First-principles data

Task: estimate the r2SCAN meta-GGA result for orthorhombic zirconium diarsenide (ZrAs2) (Pnma, #62).
Answer: net spin moment 0.00 μ_B/atom

Q: What does r2SCAN meta-GGA give for orthorhombic ScMoC2 (Pmmn, #59)?
A: The transport spin polarisation Pt (negative for minority spin) is 0.0 %, the lowest plasma frequency ωp along any direction is 1.53 eV, the free-carrier plasma frequency along the direction where it is highest is 2.14 eV, the resistivity–mean free path product is 25.9 10⁻¹⁶ Ω m², the resistivity times electron mean free path along the axis where the product is smallest is 20.9 10⁻¹⁶ Ω m² and the resistivity scaling figure of merit ρ0 × λ (worst axis) is 38.2 10⁻¹⁶ Ω m².

Q: What does r2SCAN+rVV10 give for rhombohedral CsTlI3 (R-3, #148)?
A: The net spin moment is 0.00 μ_B/atom.

Task: estimate the vdW-DF-cx result for orthorhombic ScSI (Pmmn, #59).
Answer: E_form -1.70 eV atom⁻¹

Q: What does PET-OMAD, anharmonic (SCPH) (on a structure that the potential relaxed and DFT didn't) give for rhombohedral potassium hexafluoroiodate (KIF6) (R-3, #148) (temperature: 300)?
A: The lowest static phonon frequency in the supercell at 300 K (SCPH, machine-learned potential) is -5 cm⁻¹, the static ω of the softest cell-doubling phonon (T = 300 K, SCPH, ML potential) is 7 cm⁻¹, the degree of anharmonicity σ at 300 K from SCPH with a machine-learning potential is 0.45 and the vibrational free energy F_vib at T = 300 K (SCPH, ML potential) is -24.4 meV atom⁻¹.

Task: estimate the r2SCAN meta-GGA result for monoclinic NaGeSbO5 (C2/c, #15).
Answer: average volume per atom 12.3 Å3/atom
Measurements on NaGeSbO5 (C2/c) find a volume of 12.40 Å³/atom (diffraction).

Task: estimate the r2SCAN+rVV10 result for hexagonal La2Pt2I (P6_3/mmc, #194).
Answer: transport spin polarisation Pt (negative for minority spin) 0.0 %, √⟨v_F²⟩ 2.50 10⁵ m/s, lowest plasma frequency ωp along any direction 2.18 eV, resistivity–mean free path product 20.6 10⁻¹⁶ Ω m², resistivity times electron mean free path along the axis where the product is smallest 17.8 10⁻¹⁶ Ω m² and resistivity scaling figure of merit ρ0 × λ (worst axis) 30.0 10⁻¹⁶ Ω m²

Task: estimate the HSE06 hybrid DFT result for monoclinic KAu(SH)2 (C2, #5).
Answer: computed Eg^dir 4.24 eV and computed band-gap energy (incl. SOC) 4.14 eV

Task: estimate the r2SCAN+rVV10 result for trigonal MgIBr (P3m1, #156).
Answer: highest zone-centre vibrational wavenumber excluding the longitudinal-optical (LO) shift 278 cm⁻¹, wavenumber of the most intense Raman band in the 120–400 cm⁻¹ region 131 cm⁻¹, differential Raman cross-section per unit volume of the most intense peak between 120 and 400 cm⁻¹ 325.5 10⁻⁹ per cm and steradian, total Raman dS/dΩ (non-LO modes, 120–400 cm⁻¹) 327.9 10⁻⁹ per cm and steradian and integrated intensity of the strongest Raman peak between 120 and 400 cm⁻¹ relative to the whole spectrum 94 %

Task: estimate the r2SCAN meta-GGA result for Y2AgAu2 (I4/mmm).
Answer: E_form -0.71 eV atom⁻¹

Task: estimate the r2SCAN meta-GGA result for cubic Au2CuAl (Fm-3m, #225).
Answer: mass density 13.31 g/cm3, energy above the lowest-energy combination of other phases -2 meV atom⁻¹, cohesive energy (E_coh) 3.84 eV atom⁻¹ and DOS(EF) 0.25 per eV per atom

Q: What does r2SCAN meta-GGA give for NaPtB (P213)?
A: The computed band gap is 0.00 eV.

Q: What does the Bethe-Salpeter equation (on r2SCAN's bands) give for Ge(NH3)Br2 (Cm)?
A: The BSE binding energy of the lowest singlet exciton is 0.812 eV, the energy separation from S1 to the first bright excitonic state is 0.000 meV, the total oscillator strength density of the lowest-lying bright exciton is 2.85 per nm³ and the E(S1) − E(T1) is 709.5 meV.

Task: estimate the PBEsol, at 300 K with vibrations result for hexagonal Ti3Mo2Si3N (P6_3/mcm, #193).
Answer: PBEsol volume at 300 K including vibrational effects 13.30 Å3/atom

Task: estimate the r2SCAN+rVV10 result for S3O8 (P1).
Answer: mass density 2.47 g/cm3, energy above the lowest-energy combination of other phases 33 meV atom⁻¹ and cohesive energy (E_coh) 4.02 eV atom⁻¹

Task: estimate the an independent-particle absorption spectrum (r2SCAN+rVV10, shifted to HSE06's gap) result for monoclinic LiPS4 (C2/m, #12) (gap: HSE06, wavelength: 589, thickness: 500).
Answer: computed energy of the absorption threshold above the fundamental gap 0.39 eV, polarization anisotropy of the absorption onset 0.12 eV, optical absorption coefficient α at 589 nm 0.00 per μm, theoretical maximum solar cell efficiency for a film 500 nm thick 0.3 %, refractive index at 589 nm 2.21 and birefringence (λ = 589 nm) 0.388

Task: estimate the r2SCAN+rVV10 result for monoclinic KMo3O9 (C2/m, #12).
Answer: average volume per atom 11.7 Å3/atom

Task: estimate the r2SCAN meta-GGA result for rock-salt NbC (Fm-3m).
Answer: ρ(300 K) 23.3 μΩ-cm
Measurements on it find a resistivity of 35 μΩ cm (298 K).

Q: What does HSE06 hybrid DFT give for rhombohedral Na2TiTeO6 (R3, #146)?
A: The average volume per atom is 12.4 Å3/atom.

Task: estimate the r2SCAN meta-GGA result for hexagonal calcium monophosphide (CaP) (P-62m, #189).
Answer: hole effective mass in the heaviest direction 0.68 m₀, splitting between the top two valence bands at the VBM 0.00 eV, minimum CB to CB+1 separation ΔE_min around the CBM 0.26 eV, closest approach in energy of the top valence band to the next lower band around the VBM 0.00 eV and larger of the average electron and hole effective masses 0.54 m₀

Task: estimate the r2SCAN+rVV10 result for hexagonal YZnSi (P6_3/mmc, #194).
Answer: net spin moment 0.00 μ_B/atom

Q: What does r2SCAN meta-GGA give for tetragonal Mg3In (I4/mmm, #139) (species: O2)?
A: The −ΔE_rxn for O2 uptake is 11.77 eV per molecule and the first-step O2 uptake by mass is 4.3 %.

Q: What does time-dependent LDA give for tetragonal tetratantalum hafnium pentacarbide (HfTa4C5) (I4/mmm, #139)?
A: The main EELS peak energy (TDDFT) is 25.8 eV.

Task: estimate the r2SCAN+U result for tetragonal KLiO (P4/nmm, #129).
Answer: average volume per atom 17.7 Å3/atom

Q: What does DFT (PBE) give for CsCl-type CaPd (wavelength: 250, thickness: 10)?
A: The C* value in CIELAB colour space is 13, the solar absorptance of a flat surface is 33 %, the visible light transmittance of a 10 nm thick film is 51 % and the energy width of the hyperbolic regime is 0.00 eV.

Q: What does r2SCAN+rVV10 give for trigonal LiYMgBr6 (P312, #149)?
A: The average volume per atom is 28.1 Å3/atom.

Task: estimate the optB86b-vdW result for rhombohedral Bi2TeI (R-3m, #166).
Answer: E_form -0.26 eV atom⁻¹

Q: What does r2SCANh give for trigonal LiRhSeS (P3m1, #156)?
A: The computed Eg^dir is 1.82 eV and the mass density is 5.45 g/cm3.

Task: estimate the PBEsol with the coupling to phonons result for SrPdC3 (P6/mmm).
Answer: electronic heat capacity coefficient γel 7.18 mJ/(mol K²)

Task: estimate the r2SCAN meta-GGA result for tetragonal LaZnPO (P4/nmm, #129).
Answer: average volume per atom 18.1 Å3/atom

Task: estimate the r2SCAN, static, by perturbation theory result for orthorhombic Zn2PCl (Pna2_1, #33).
Answer: powder d_eff in the static limit 10.82 pm/V and static SHG coefficient d for parallel polarizations in the optimal direction 21.27 pm/V

Task: estimate the r2SCAN meta-GGA result for tetragonal HgB2Se4 (I-4, #82).
Answer: mean LO-phonon energy ELO 16 meV